PBE+D4 gives the (11-20) surface of BAlAsBi (R3m) (5.9 Å film) (remark: doubtful: it includes the strain energy of another functional's geometry) a surface energy of 0.76 J/m².
revPBE+D3(BJ) gives a neutral P vacancy in Al4PAs2Sb (Pmm2) (32-atom cell) a net spin moment of the cell of 1 μB and a largest spin moment on one atom of 0.338 μB.
PBEsol gives substitutional Tl on the Cd site (TlCd) in CdZnTe2 (P3m1, No. 156) (1 of 9 replaced) a lattice constant a of 4.433 Å, a lattice constant c of 7.382 Å, a mean distance from the doped site to its 4 nearest neighbours of 2.949 Å and a change in volume per atom of 1.282 %.
PBE gives the (110) surface of chalcopyrite CuInS2 (I-42d) (3.9 Å film) (remark: doubtful: it includes the strain energy of another functional's geometry) a surface energy of 0.42 J/m².
revPBE gives a (10-11)-oriented surface of tellurium-I (d_slab = 8.4 Å) a work function of 5.12 eV. Experiment gives Te (P3121) a work function of 4.95 eV.
LDA predicts that the (10-10) surface of wurtzite InSb (P63mc) (4.0 Å film) has an electron affinity of 3.94 eV. When InSb (F-43m) is measured, the electron affinity is 4.59 eV (300 K).
PBEsol gives a film with its surfaces parallel to the (111) planes of Fe3Pt (≈9 Å thick, Fe → Cu substitution at the outermost Fe sites) a calculated band gap of 0.00 eV.
PBE predicts that CaHfNP (R3m, No. 160) has an energy of formation of -1.26 eV per atom.
r2SCAN predicts that RuPtNi2Si4 (Pm, No. 6) has a volume of 13.2 Å³ per atom.
PBEsol gives a (1 1 0)-oriented surface of NiCuAl (Imm2, No. 44) (d_slab = 10.5 Å) a density of states within about 0.2 eV of the Fermi level of 0.493 states/eV per atom.
PBE gives a neutral Te-on-S antisite in a sheet of Ge2TeSSe2 (36-atom cell, from the pure elements) a defect formation energy of 0.50 eV.
PBE predicts that Ge substituting for Al in LaAlO3 (I4/mcm) (1 in 8) has a calculated widest gap near the Fermi level of 3.551 eV and a calculated gap between filled and empty levels of 0.000 eV. In experiments on undoped LaAlO3 (perovskite, R-3c), the band gap is 5.6 eV.
LAK gives a (0 0 1)-oriented surface of cubic scandium nitride (d_slab = 20.3 Å) (remark: doubtful: it includes the strain energy of another functional's geometry) a surface energy of 1.28 J/m².
PBEsol predicts that GaAl5Sb6 (Cm, No. 8) has a calculated widest gap near the Fermi level of 0.805 eV and a calculated gap between filled and empty levels of 0.805 eV.
PBEsol predicts that a neutral Cd-on-Mn antisite in CdMnSe2 (C2/m) (32-atom cell) has a mean outward shift of the defect site's first shell of neighbours of 0.093 Å and a largest shift of a host atom of 0.097 Å.
PBE+D3(BJ) predicts that a film with its surfaces parallel to the (10-10) planes of ZnSe (zinc selenide) (≈10 Å thick, Se → Te substitution at the outermost Se sites) has an electron affinity of 3.84 eV.